Q: What does DFT (r2SCAN) give for Heusler Fe₂MnSi?
A: The spin moment per Fe atom is 0.89 μ_B and the spin moment per Mn atom is 2.76 μ_B.
Experiment gives it an ordered moment of 2.3 μB (L2_1 full Heusler, for Mn, neutron diffraction).

Q: What does revPBE+D3 give for W₅B₂₁ (P6₃/m, #176)?
A: The bulk elastic modulus is 299 GPa.

Q: What does B3LYP give for C (Fd3̄m, #227)?
A: The ω_TO(Γ) is 1339 1/cm and the LO phonon frequency at Γ is 1339 1/cm.
In the lab, it shows a zone-centre TO phonon of 1333 cm⁻¹ (diamond, natural diamond, Raman) and a zone-centre LO phonon of 39.9 THz (diamond, 300 K, TO and LO degenerate at zone centre, Raman spectroscopy).

Task: estimate the revPBE result for CsLaP₄O₁₂ (P2₁, #4).
Answer: a-axis length 7.397 angstrom, lattice parameter b 9.521 angstrom, lattice parameter c 9.082 angstrom and interaxial angle β 99.62 °

Q: What does MS2 give for A15 Cr₃Ir?
A: The spin moment per Cr atom is 1.40 μ_B.

Task: estimate the r²SCANh result for T′-phase Nd₂CuO₄.
Answer: E_form -2.9 eV/atom

Q: What does DFT (PBEsol) give for zinc-blende AlN?
A: The average volume per atom is 10 Å^3/atom.
As measured, AlN (P63mc) has a volume of 10.43 Å³/atom (diffraction).

Q: What does vdW-DF2 give for alpha-MnMoO₄ (C2/m, #12)?
A: The spin moment per Mn atom is 4.00 μ_B.

Q: What does mTASK give for CaZnOS (P6₃mc, #186) (using the r²SCAN-relaxed structure)?
A: The calculated bandgap is 4.9 eV.
As measured, it has a band gap of 4.27 eV (powder, diffuse reflectance).

Q: What does HSE06+D3 give for Cr7C3 (Pnma)?
A: The E_form is 0.3 eV/atom.
In experiments on Cr7C3 (Pnma), the formation enthalpy is -149.2 kJ/mol (298 K, adiabatic oxygen combustion calorimetry).

Q: What does vdW-DF2 give for ilmenite (FeTiO₃)?
A: The isotropic modulus of rigidity is 58.5 GPa, the isotropic Young's modulus is 156 GPa, the ν (polycrystalline) is 0.333, the second-order elastic constant C11 is 272 GPa, the second-order elastic constant C12 is 134 GPa and the second-order elastic constant C13 is 96.5 GPa.

Q: What does DFT (LDA) give for PrAlO₃ (R3̄c, #167) (remark: 4f levels left out)?
A: The calculated bandgap is 4.0 eV.

Q: What does rev-vdW-DF2 give for AlB2-type HoB₂?
A: The a-axis length is 3.270 angstrom and the lattice parameter c is 3.820 angstrom.
Experimentally, it has a = 3.283, c = 3.815 Å (polycrystal, powder X-ray diffraction).

Q: What does HSEsol give for Ba₃Ho₂P₄S₁₆ (Pbcn, #60) (remark: 4f levels left out)?
A: The calculated smallest direct band-gap energy E_g,dir is 3.36 eV.

Task: estimate the rev-vdW-DF2 result for tetragonal Fe2B (I4/mcm).
Answer: net magnetization 1.2 μ_B/atom
When it is measured, the saturation moment per atom is 1.27 μB (0 K, absolute saturation).

Q: What does PBE0 give for GdNi (Cmcm, #63)?
A: The average volume per atom is 21 Å^3/atom.
As measured, it has a volume of 20.62 Å³/atom (diffraction).

Q: What does HSE06 with spin-orbit coupling give for δ-Y2S3 (P21/m) (on the r2SCAN structure)?
A: The calculated smallest direct band-gap energy E_g,dir is 2.38 eV.
Experimentally, it has a band gap of 2.58 eV (monoclinic).

Q: What does optB88-vdW give for CeCu₂Si₂ (I4/mmm, #139)?
A: The bulk elastic modulus is 110 GPa.
When it is measured, the bulk modulus is 112 GPa (powder, synchrotron X-ray equation of state in a diamond-anvil cell).

Q: What does vdW-DF2 give for chalcopyrite CuInTe₂?
A: The calculated bandgap is 0.0 eV.
In the lab, it shows a band gap of 0.95 eV.

Task: estimate the PBE+D3 result for A15 Ti₃Au.
Answer: net magnetization 0.0 μ_B/atom

Task: estimate the B3LYP result for CaF2 (Fm-3m).
Answer: bulk elastic modulus 82 GPa
In experiments on it, the bulk modulus is 86.3 GPa (fluorite, 298 K, adiabatic).

Q: What does r²SCAN+rVV10 give for pyrite-type MnTe₂?
A: The atomization energy per atom is 3.23 eV/atom.

Task: estimate the vdW-DF-cx result for hexagonal Sc₃In (P6₃/mmc, #194).
Answer: a-axis length 6.335 angstrom and lattice parameter c 5.154 angstrom
As measured, it has a = 6.42, c = 5.18 Å (X-ray diffraction).

Task: estimate the BLYP result for Cs₂PdSe₈ (I4₁/acd, #142).
Answer: E_form -0.5 eV/atom